Task: estimate the OFR2 result for Ni₅Nb (F4̄3m) (at 6 GPa).
Answer: average volume per atom 11.2 Å^3/atom

Task: estimate the PET-MAD-S 1.6 (machine-learned potential) result for metallic silver (R3̄m).
Answer: average volume per atom 17.5 Å^3/atom
In experiments on Ag (Fm-3m), the volume is 17.05 Å³/atom (293 K, diffraction).